Simulation summary

We ran HISS on the (001) face of triclinic CuCd2P2O8 [P-1, no. 2] (19.5 Å thick film) and found that its largest spin moment on one atom is 0.801 μB. When MgMn2O4 [Fddd] is calculated with optB88-vdW+U, the largest spin moment on one atom is 3.789 μB. We ran LDA+U on the (001) surface of CoI2O6 [P21] (9.3 Å film) and found that its largest spin moment on one atom is 2.672 μB. We ran LDA on the (11-20) face of rhombohedral Co4Ir3 [R-3m, no. 166] (6.6 Å thick film) and found that its largest spin moment on one atom is 1.834 μB. When rhombohedral Al3CrZn2O8 [R-3m, no. 166] is calculated with LDA, the largest spin moment on one atom is 2.999 μB. When the (100) surface of Ni2Ge3O8 [C2/m] (14.1 Å film) is calculated with TASK, the largest spin moment on one atom is 1.718 μB. When double perovskite Mn2CrSbO6 is calculated with r²SCAN+rVV10 (remark: not the ground state), the largest spin moment on one atom is 4.355 μB. Experimentally, it has an ordered moment of 4.8 μB (for Mn, 2 K, neutron powder diffraction). We ran r²SCAN+rVV10 on a Cr dopant on a Ti site (3-fold site) in hexagonal TiO (titanium(II) oxide) [P-62m, no. 189] (1-in-18 replacement) (remark: doubtful: differences from other cells or methods may come from unequal k-meshes, smearings or other settings) and found that its largest spin moment on one atom is 2.498 μB. When a Ni dopant on an In site (3-fold site) in rhombohedral In3Se4 [R-3m, no. 166] (1-in-12 replacement) is calculated with HSE12, the largest spin moment on one atom is 1.573 μB. When trigonal Mn6Ag6Na6Te11S [P31m, no. 157] is calculated with PBEsol (remark: not the ground state), the largest spin moment on one atom is 4.302 μB. We ran PBEsol+SOC on the (100) face of beta-CrRbCl3 (6.0 Å thick film) (remark: not the ground state) and found that its largest spin moment on one atom is 3.633 μB and its largest orbital moment on one atom, in size is 0.040 μB. When a neutral O monovacancy (next to 1 H) in triclinic H2CuFe2As2O10 [P-1, no. 2] (simulation box of 34 atoms) is calculated with r2SCAN (remark: not the ground state), the largest spin moment on one atom is 4.045 μB.